r2SCAN+D4 gives trigonal Li2Na2Se3Te (space group P3m1) an electron effective mass m* of 0.27 m₀.

DFT-r2SCAN gives orthorhombic GeN3O2Y3 (space group Fmm2) (-0.75% biaxial strain in the (001) plane) an electron effective mass m* of 0.76 m₀.

MS2 predicts that a two-dimensional structure of CGe (+0.8% uniaxial strain along a shortest lattice vector) has an electron affinity (EA) of 2.7 eV.

DFT-r2SCAN predicts that Cu2InAlO4 (space group C2/m) has a theoretical VBM–CBM gap of 1.1 eV.

DFT-PBE predicts that cubic Fe-Co compound Fe7Co (space group Im-3m) has a length of lattice vector a of 5.682 angstrom, a crystal density of 8.144 g/cm³, a mean nearest-neighbor separation of 2.460 angstrom, a shortest bond length from Fe to its first coordination sphere of 2.460 angstrom and a longest Fe bond length in the first coordination shell of 2.460 angstrom.

DFT-r2SCAN gives TaWS4 (space group P-6m2) (+1% biaxial strain in the (0001) plane, other dimensions held) a near-Fermi-level density of states (DOS, window half-width ≈ 0.2 eV) of 0.379 states/eV per atom.

DFT-PBE predicts that trigonal C2HfSiTa2 (space group P3m1) has a heat of formation of -0.6 eV/atom.

In experiments on unstrained Al2Pt (Fm-3m), the volume is 17.20 Å³/atom (diffraction). DFT-PBEsol predicts that CaF2-type Al2Pt (-2% biaxial strain in the (001) plane) has a volume of 17 Å³ per atom.

DFT-r2SCAN gives cubic Li-Pb compound Li3Pb (space group Fm-3m) a near-Fermi-level density of states (DOS, window half-width ≈ 0.2 eV) of 0.314 states/eV per atom and a mean carrier speed at the Fermi energy of 8.542 10⁵ m/s.

EAM (force field) predicts that tetragonal Fe-Pt-Ni compound Fe6PtNi (space group P4/mmm) (remark: doubtful: it relaxed to a cell whose proportions differ from the given one's by over 8%; without LO-TO splitting) has a maximum zone-center phonon frequency (no LO-TO splitting) of 321 1/cm.

CHGNet 0.3.0 (machine-learned potential) gives CuPt-ordered GaInSb2 (remark: without LO-TO splitting) a maximum zone-center phonon frequency (no LO-TO splitting) of 146 1/cm.

PBE0@PBE gives a two-dimensional structure of PbSnO2 (lead tin oxide) (+2% biaxial strain in its plane) a theoretical VBM–CBM gap of 3.9 eV.

Experimentally, unstrained PdFe (alloy, Fm-3m) has an ordered moment of 2.85 μB (for Fe). DFT-PBE gives tetragonal Pd-Fe compound PdFe (space group P4/mmm) (on the lattice of NiFe) a near-Fermi-level density of states (DOS, window half-width ≈ 0.2 eV) of 0.538 states/eV per atom, a mean carrier speed at the Fermi energy of 5.388 10⁵ m/s, a spin polarisation near the Fermi level of -34.21 % and a highest spin magnetic moment among all atomic sites of 2.661 μB.

DFT-PBE gives hexagonal HfTi3AlN3 (hafnium titanium aluminum nitride) (space group P-6m2) a near-Fermi-level density of states (DOS, window half-width ≈ 0.4 eV) of 0.293 states/eV per atom.

r2SCAN+SOC gives Pd4SiGe3 (space group P21/m) (at 12 GPa) a theoretical VBM–CBM gap of 0.0 eV.

DFT-PBEsol gives hexagonal C2GeTi3 (space group P63/mmc) (at 1.5 GPa) a volume of 12 Å³ per atom.